1. ordered Ga0.625Al0.375As (space group P3m1, #156), ordered P3m1 structure with 12% unlike-atom pairs: DFT (PBE) V/N 23.7 A^3/atom
2. ZrTi2Si2Ge (space group Cmmm), at 15 GPa: r2SCAN meta-GGA N(E) within ~0.2 eV of E_F 0.456 states/eV per atom
3. Si2CO2 (space group I-4m2): MACE-MPA-0+D3(BJ) (machine-learned potential) (remark: doubtful: it relaxed to a cell whose proportions differ from the given one's by over 8%) formation energy per atom -1.65 eV/atom
4. TiCoNi2Al2 (space group P3m1): DFT (PBEsol) N(E) within ~0.2 eV of E_F 0.780 states/eV per atom
5. HfMoS4 (space group P-6m2, #187): rSCAN (remark: doubtful) N(E) within ~0.2 eV of E_F 0.129 states/eV per atom
6. Mn5Si3 (space group P63/mcm, #193), ε_[11-20] = +2%, uniaxial: DFT-LDA V/N 10.6 A^3/atom; vs experiment: unstrained Mn5Si3 (P63/mcm): volume = 12.44 Å³/atom (diffraction)
7. ordered Hf0.5Ti0.5O2 (space group I-4m2, #119), (001) in-plane biaxial strain of -2.4%, no out-of-plane cell relaxation: DFT (PBEsol) softest optical mode frequency at q = 0 (negative if unstable) 77.03 1/cm
8. ordered Ge2.5Si0.5N4 (space group R-3m, #166): SevenNet-l3i5+D3(BJ) (machine-learned potential) formation energy per atom -0.30 eV/atom
9. ordered In0.5Ga0.5N (space group P3m1, #156), ε_[0001] = +0.5%, uniaxial: PBE+D3(BJ) computed E_gap 0.25 eV; vs experiment: In0.5Ga0.5N (alloy, wurtzite, P63mc): band gap = 1.75 eV (film, 295 K, optical absorption)
10. W2Mo (space group Cmme, #67): DFT (PBEsol) N(E) within ~0.2 eV of E_F 0.524 states/eV per atom
11. IrO2 (iridium oxide) (space group P42/mnm, #136): DFT (PBE) V/N 10.9 A^3/atom; vs experiment: volume = 10.68 Å³/atom (diffraction)
12. Pb3CdS4 (space group R-3m, #166), (0001) in-plane biaxial strain of +3%, no out-of-plane cell relaxation: DFT-LDA electron effective mass 0.15 m₀
13. Li2Ni3Si (space group P4332): DFT (PBE) magnetic moment 0.00 Bohr magnetons per atom
14. ZnSe (space group R3m): DFT-LDA computed lowest direct band-gap energy E_dir 1.377 eV; vs experiment: ZnSe (cubic, F-43m): band gap = 2.8 eV
15. Ni2ZnGa (space group Pmm2, #25), ε = +1.5% along [001], all other strain components zero: DFT (PBE) mean nearest-neighbour (NN) spacing 2.510 Å, distance from gallium to the closest atom in its first coordination shell 2.486 Å, maximum first-shell Ga–neighbour separation r_max 3.036 Å
16. Be2MgZn2O5 (space group Cm, #8), under biaxial strain of +3% in the (001) plane: DFT (PBEsol) (remark: doubtful) hole effective mass m_h* harmonically averaged over directions 2.109 m₀
17. chalcopyrite zinc silicon arsenide: DFT (PBE) hole effective mass m_h* harmonically averaged over directions 0.135 m₀
18. ZrTi2O6 (space group C2): rigid-ion Morse (force field) (remark: doubtful) V/N 21.8 A^3/atom
19. TiTaCo6 (space group P4/mmm), +4.5% biaxial strain in the (100) plane, other dimensions held: DFT (PBEsol) (remark: doubtful) N(E) within ~0.2 eV of E_F 1.108 states/eV per atom, spin polarization near the Fermi level -86.54 %, largest atomic spin magnetic moment 1.050 Bohr magnetons
20. Ta2Cu (space group P4/mmm): DFT (PBE) V/N 18.2 A^3/atom
21. ReW2S3Se3, atomically thin sheet: DFT (PBEsol) (remark: doubtful) work function φ 4.16 eV
22. α-tin selenide, ε_[100] = +1%, uniaxial: optB88-vdW (remark: doubtful: the k-points may have missed a band edge, or a crossing of bands) electron effective mass 0.22 m₀
23. ordered In0.75Ga0.25Sb (space group P-43m, #215): SCAN V/N 33.2 A^3/atom
24. trirutile lithium hexafluorotitanate: DFT (PBE) single-crystal elastic constant C33 92.38 GPa, single-crystal elastic constant C44 24.45 GPa, Poisson's ratio (Voigt–Reuss–Hill average) 0.259, longitudinal wave speed c_L in a polycrystal 5.382 km/s, polycrystalline shear wave velocity 3.068 km/s, Debye temperature derived from elastic moduli 453.6 K
25. CuZrWO6 (space group P42nm, #102), under biaxial strain of +2% in the (110) plane: DFT (PBEsol) strain perpendicular to the (110) plane -1.866 %
26. NaO (sodium peroxide) (space group P63/mmc, #194): MACE-MPA-0 (machine-learned potential) formation energy per atom -0.79 eV/atom; vs experiment: Na2O2 (P-62m): formation enthalpy = -510.9 kJ/mol (298 K)
27. Hf4CN2 (space group Cmme, #67): r2SCAN meta-GGA maximum first-shell Hf–neighbour separation r_max 2.286 Å
28. ordered HgS0.5Se0.5 (space group R-3m, #166): MACE-MPA-0 (machine-learned potential) B_0 60 GPa
29. ordered Cd0.5Hg0.5S0.5Te0.5 (space group P3m1, #156), under biaxial strain of -0.8% in the (0001) plane: DFT (PBE) (remark: without LO-TO splitting) highest phonon wavenumber at q = 0 (without LO–TO splitting) 240 1/cm
30. ScPb2TaO6 (space group Pmm2, #25): HSEsol computed lowest direct band-gap energy E_dir 3.716 eV
31. ordered Hf0.75Ti0.25Se2 (space group Pmm2, #25): r2SCAN+D3(BJ) (remark: doubtful: it relaxed to a cell whose proportions differ from the given one's by over 8%) computed lowest direct band-gap energy E_dir 0.789 eV
32. ordered Ga1.5Al0.5O3 (space group Cm, #8), ε = +2% along [010], all other strain components zero: RPBE computed E_gap 2.65 eV; vs experiment: Ga1.5Al0.5O3 (alloy, monoclinic beta, C2/m): band gap = 5.15 eV (film, XPS energy loss onset)